Formula  Symmetry  Case  Theory  Remark  Result  expt.
Zr3AlC2 MAX phase  -  -  MACE-MPA-0 (machine-learned potential)  -  volume per atom 16.0 Å3/atom  -
CsCuVN2  P-4m2, No. 115  with the lattice vectors of RbCuVN2  DFT-r2SCAN  -  mean density of states in a window of roughly ±0.2 eV centred on E_F 0.305 states/eV per atom; spin polarization near the Fermi level 87.20 %  -
Mo6NiS8  R-3, No. 148  -  SevenNet-l3i5 (machine-learned potential)  -  lowest q = 0 optical phonon frequency ν_opt (minus sign if imaginary) -110.6 cm^-1  -
CrN  I4/mmm, No. 139  uniaxial strain ∥ [110]: -2.4%  LAK  -  net magnetization 0.00 μB per atom  -
BiSbTe3  Pnma  -  DFT-PBE  doubtful: it includes the strain energy of another functional's geometry  formation enthalpy -0.12 eV/atom  -
W4S7Se  P3m1, No. 156  under biaxial strain of -1% in the (0001) plane  GFN1-xTB (tight binding)  -  calculated min. direct gap 1.664 eV  -
CuO  P42/mmc, No. 131  uniaxial strain ∥ [110]: +1%  DFT-PBE  -  average transverse strain -0.452 %  -
Sr2RuSnO6  I4/m, No. 87  under uniaxial strain of +4.5% in the [110] direction, other dimensions fixed  MACE-MPA-0 (machine-learned potential)  -  energy relative to the unstrained structure 16.39 meV/atom; applied uniaxial stress (σ > 0 for tension) 8.278 GPa  -
Nb2WMoS8  P-6m2, No. 187  under uniaxial strain of +1% in the [11-20] direction, other dimensions fixed  r2SCAN+rVV10  doubtful  mean density of states in a window of roughly ±0.4 eV centred on E_F 0.347 states/eV per atom  -
pyrite-type PtP2  Pa-3  +1.5% biaxial strain in the (001) plane  HSE06@PBE  doubtful: the step to a band edge, which was taken from another method's bands, may not hold here  calculated band gap 1.58 eV  -
ZnO  P42/mnm  -2.25% uniaxial strain along [100]  HSE06@PBE  -  calculated min. direct gap 2.615 eV  unstrained ZnO (P63mc): band gap = 3.4 eV (298 K)
Ba4Ti2PtO10  Cmce  +2% uniaxial strain along [010]  DFT-HSE06  -  calculated band gap 3.70 eV  -
Cu2PbZrS4  Pm  -  DFT-PBE  doubtful: the gap is so narrow that the bands may be inverted  conduction-band effective mass 0.91 mₑ  -
Nb3Sb  Pm-3n  -2% biaxial strain in the (111) plane  DFT-PBEsol  -  volume per atom 17.6 Å3/atom  unstrained Nb3Sb (Pm-3n): volume = 18.19 Å³/atom (diffraction)
β-TaNO  P21/c  -  DFT (LDA)  -  volume per atom 10.4 Å3/atom  volume = 10.76 Å³/atom (diffraction)
CaMn2P2  P-3m1, No. 164  ferromagnetic order  DFT-PBEsol  -  unit-cell parameter a 3.729 Å; unit cell dimension c 6.693 Å; crystallographic density D_x 4.365 g/cm^3; mean NN distance 2.357 Å  -
MgTl2C2  P-3m1, No. 164  -  DFT-PBE  -  volume per atom 17.5 Å3/atom  -
W2S3Se  -  sheet  DFT-HSE06  doubtful  ionization potential 6.15 eV  -
W4SSe7  P3m1, No. 156  uniaxial strain ∥ [1-100]: +2.4%  PBE+D3(BJ)  -  unit-cell parameter a 3.320 Å; unit cell dimension c 25.32 Å; crystallographic density D_x 9.201 g/cm^3; mean NN distance 2.516 Å; min. Se–1NN distance 2.533 Å; longest center-to-vertex distance in the Se coordination polyhedron 2.559 Å  -
Sc2InAlN4  R-3m, No. 166  uniaxial strain ∥ [0001]: +2%  DFT-PBEsol  -  lowest q = 0 optical phonon frequency ν_opt (minus sign if imaginary) 111.5 cm^-1; one-third of the trace of the high-frequency dielectric tensor 8.602; directionally averaged long-wavelength refractive index 2.933  -
CoNi3GeSi3  Pm, No. 6  -  MACE-MPA-0 (machine-learned potential)  -  volume per atom 12.3 Å3/atom  -
Rb4SnO4  P-1, No. 2  uniaxial strain ∥ [100]: +3%  WC  -  volume per atom 22.4 Å3/atom  unstrained Rb4SnO4 (P-1): volume = 22.45 Å³/atom (293 K, diffraction)
PtNi2  P-3m1, No. 164  -  DFT-PBE  -  net magnetization 0.53 μB per atom  -
PbZnNCl  P3m1, No. 156  under biaxial strain of -1.5% in the (0001) plane  TASK  -  hole effective mass (harmonic mean over directions) 1.474 mₑ  -
Ba2HfZrP4  P4mm  -  DFT-r2SCAN  doubtful  mean density of states in a window of roughly ±0.2 eV centred on E_F 0.053 states/eV per atom  -
Rb2WCl6  Fm-3m  on the lattice of Rb2WBr6  DFT-PBE  -  mean density of states in a window of roughly ±0.2 eV centred on E_F 1.495 states/eV per atom; Voigt–Reuss–Hill shear modulus 2.14 GPa; isotropic Young's modulus in the Voigt–Reuss–Hill (VRH) scheme 5.34 GPa; elastic constant C11 6.82 GPa; elastic constant C12 1.84 GPa; elastic constant C44 1.94 GPa  -
SnMgS2  P-6m2, No. 187  -  DFT (LDA)  -  volume per atom 27.4 Å3/atom  -
AlB2-type ScB2  -  uniaxial strain ∥ [11-20]: +1%  DFT-PBEsol  -  unit cell dimension c 3.479 Å; crystallographic density D_x 3.720 g/cm^3; mean NN distance 2.037 Å; min. Sc–1NN distance 2.506 Å; longest center-to-vertex distance in the Sc coordination polyhedron 2.516 Å; average transverse strain -0.117 %  unstrained ScB2 (P6/mmm): density = 3.65 g/cm³; unstrained ScB2 (hexagonal, P6/mmm): a = 3.146, c = 3.518 Å
HgSeWO6  P-421m  -  r2SCAN+rVV10  doubtful: it includes the strain energy of another functional's geometry  formation enthalpy -1.32 eV/atom  -
SnGe4Si  P3m1, No. 156  under biaxial strain of -1.5% in the (11-20) plane  GFN1-xTB (tight binding)  -  energy relative to the unstrained structure 4.227 meV/atom; average in-plane stress (σ_xx + σ_yy)/2 (tensile > 0) -1.828 GPa  -
SnGeO3  C2/m, No. 12  -  PBEsol+D3(BJ)  -  calculated min. direct gap 1.053 eV  -
MgZn2O3  P3m1, No. 156  -  DFT (LDA)  -  formation enthalpy -2.14 eV/atom  -